Simulation summary

Ca5PdZn4 (P4/mmm) / r2SCAN / mean Ca Bader volume: 15.0 Å3 / mean Pd Bader volume: 31.9 Å3 / mean Zn Bader volume: 32.5 Å3
ZrAuZn2 (Cmcm) / r2SCAN / worst-axis resistivity scaling figure of merit ρ0 × λ: 20.2 ×10⁻¹⁶ Ω m²
LaCu2As2O4Se2 (C2/m) / r2SCAN / E_f: -1.42 eV per atom
VFePd6 (P4/mmm) / r2SCAN / shear modulus of elasticity: 78.0 GPa / elastic modulus: 205 GPa / Poisson ratio: 0.32 / crystallographic density Dx: 10.7 g/cm3 / inverse volume compressibility: 187 GPa / elastic anisotropy (universal index): 0.98
TaV2Pt (P4_2/mmc) / r2SCAN / interband contribution to ε2 at 0.5 eV: 110 / interband contribution to ε2 at 0.75 eV: 72 / interband contribution to ε2 at 1 eV: 52 / interband contribution to ε2 at 1.25 eV: 49 / interband contribution to ε2 at 1.5 eV: 44 / interband contribution to ε2 at 2 eV: 33
Cr3Mn3B4 (Amm2) / r2SCAN / Drude plasma frequency: 1.85 eV / rms electron group velocity at EF: 1.89 ×10⁵ m/s / figure of merit ρ0λ: 30.2 ×10⁻¹⁶ Ω m² / min. plasma freq.: 1.83 eV / ωp,max: 1.88 eV / ρ0λ along the best axis: 28.5 ×10⁻¹⁶ Ω m²
ScNbCo2 (P4/mmm) / r2SCAN (remark: metallic, and in good metals electrons carry most of the heat) / ratio of bulk modulus to shear modulus: 1.90 / longitudinal speed of sound: 5.81 km s⁻¹ / transverse elastic wave velocity vt: 3.23 km s⁻¹ / Debye sound velocity vD: 3.59 km s⁻¹ / characteristic Debye temperature Θ: 432 K / minimum lattice thermal conductivity κ_min: 1.1 W/m-K
CuSnSbSe3 (P2_1/m) / r²SCAN+rVV10 shifted to the HSE06 gap / index of refraction along b at a wavelength of 589 nm: 5.00 / refractive index n at 589 nm for polarisation normal to (100): 4.39 / nc(589 nm): 4.38
LaPd4Au (F-43m) / r2SCAN / main component Vzz of the EFG tensor at La: 0.00 ×10²¹ V/m² / main component Vzz of the EFG tensor at Pd: -4.80 ×10²¹ V/m² / electric field gradient asymmetry η at the palladium nucleus: 0.00 / absolute value of eQV_zz/h at the palladium nucleus: 76.5 MHz / highest pure quadrupole resonance frequency of palladium: 23.0 MHz / main component Vzz of the EFG tensor at Au: 0.00 ×10²¹ V/m²
Fr2KYI6 (Fm-3m) / r²SCAN+rVV10 / E_f: -1.69 eV per atom
RbCaCdF6 (Imma) / r2SCAN / dNN(Cd–F): 2.07 Å / dNN(Ca–F): 2.23 Å / dNN(Rb–F): 2.84 Å
SrAu4Te (F-43m) / r2SCAN / electron occupation of the 5d subshell per gold atom: 9.8 / occupied Au 5d band center relative to the Fermi level: -4.50 eV / electron occupation of the 5s subshell per tellurium atom: 1.9 / occupied Te 5s band center relative to the Fermi level: -11.44 eV / electron occupation of the 5p subshell per tellurium atom: 4.8 / occupied Te 5p band center relative to the Fermi level: -2.93 eV
ZnGa3 (P4/mmm) / r2SCAN / compression modulus: 63 GPa
Hf3Pt12Zn (P4/mmm) / r2SCAN / main component Vzz of the EFG tensor at Zn: 0.47 ×10²¹ V/m² / electric field gradient asymmetry η at the zinc nucleus: 0.00 / absolute value of eQV_zz/h at the zinc nucleus: 1.40 MHz / highest pure quadrupole resonance frequency of zinc: 0.420 MHz
ZrPd2Zn3 (P6/mmm) / r2SCAN / hyperbolic spectral bandwidth Δ(ħω): 0.00 eV / average imaginary part of the interband relative permittivity (800–2500 nm): 33
PuIr2 (Fd-3m) / r2SCAN / E_f: -0.70 eV per atom [lab value: formation enthalpy -195 kJ/mol (298 K, Knudsen effusion mass spectrometry)]
Zr5Mn4In (P4/mmm) / r2SCAN / V/N: 19.7 Å^3/atom
LaYIn2 (Fm-3m) / r2SCAN / Bader partial charge averaged over La sites: 1.15 e / Bader partial charge averaged over Y sites: 1.44 e / Bader partial charge averaged over In sites: -1.29 e
TiFePd4 (Cmmm) / r2SCAN / unscreened free-carrier plasma energy ħω_p: 4.85 eV / unscreened plasma energy (minimum over polarisation directions): 3.58 eV / lowest bulk plasmon energy: 9.05 eV / plasmonic quality factor −ε1/ε2 at 633 nm: 0.07 / solar energy absorption of an opaque layer: 37 % / daylight transmittance of a 10 nm film: 16 %
Zr2CuP (P21/m) / r2SCAN / stiffness matrix element C44: 126 GPa / stiffness matrix element C55: 85.8 GPa / stiffness matrix element C66: 96.6 GPa / stiffness matrix element C15: -7.4 GPa / stiffness matrix element C25: 8.6 GPa / stiffness matrix element C35: -13.7 GPa
La(SeO3)2 (C2/c) / r2SCAN / V/N: 15.4 Å^3/atom
chalcopyrite CuGaS2 / r2SCAN / valence-band hole effective mass within the ab plane: 1.1 mₑ / mh* (∥ c): 0.71 mₑ [lab value: hole mass 0.69 m_e (chalcopyrite), hole mass 0.69 m_e (single crystal, Hall-effect analysis)]
Mg5NiAg6 (Immm) / r2SCAN / worst-axis resistivity scaling figure of merit ρ0 × λ: 12.1 ×10⁻¹⁶ Ω m²
TlAg2F6 (P21/c) / r2SCAN / Bader partial charge averaged over Tl sites: 1.91 e / Bader partial charge averaged over Ag sites: 1.08 e / Bader partial charge averaged over F sites: -0.68 e